Simulation summary

Crystal  Space group  lab value  Functional  Mean atomic volume [Å³ per atom]
rhodochrosite (MnCO3)  R-3c, #167  volume = 10.32 Å³/atom (diffraction)  vdW-DF3-opt2  10.1